Simulation summary

According to r2SCAN+D3(BJ), the (110) surface of 3C-SiC in F-43m (4.6 Å film, hydrogen-capped) has a conduction band minimum below the vacuum level of 2.35 eV.
At the WC level, LT-PtTiGe shows a theoretical energy gap of 0.91 eV.
According to HSE06@PBE, an ultrathin sheet of ZrHfO3Te in Pmm2, No. 25 (1L) has a theoretical minimum vertical band gap of 1.765 eV.
At the r²SCAN level, the (10-10) surface of ScOs2 in P63/mmc (8.9 Å film) shows a theoretical energy gap of 0.00 eV. Experiment gives bulk ScOs2 (P63/mmc) a band gap of 0 eV (a metal, no gap).
According to mBJ, CdSc2O4 (cadmium scandium oxide) in R3m, No. 160 has a theoretical energy gap of 4.96 eV.
At the PET-OMat-S+D3(BJ) (machine-learned potential) level, BiSb3Se3Te3 in Pm shows an arithmetic mean of the Voigt and Reuss shear moduli of 19.54 GPa, a polycrystalline Young's modulus (Hill) of 49.55 GPa and a Poisson's ratio (Voigt–Reuss–Hill average) of 0.268.
According to rev-vdW-DF2, WMoTe4 (tungsten molybdenum telluride) in C2/m, No. 12 has a mean interlayer distance of 7.038 Å.
According to PBE, the v_Al^× defect (next to 1 As and 3 Sb) in Al2AsSb in P3m1, No. 156 (relative to the pure elements, supercell of 36 atoms) (remark: doubtful) has a formation energy of 2.05 eV.
At the PBE level, the (110) surface of TiCo2Be in Fm-3m (7.9 Å film) shows a mean distance to the closest neighbouring atom of 2.347 Å, a slab thickness d between the centres of the outermost atoms of 6.128 Å and a shortest interatomic distance of 2.329 Å.
According to PBEsol, the (010) surface of Cs2KRbS6 in Cm (15.3 Å film) has a theoretical minimum vertical band gap of 1.394 eV.
At the r²SCAN level, Sn3Ge3N8 in P-6, No. 174 shows an average electron effective mass of 0.18 m₀.
According to PW91, the (010) face of GaInAsP in Pmc2_1, No. 26 (slab thickness = 7.2 Å) has an E_vac − E_VBM of 4.93 eV.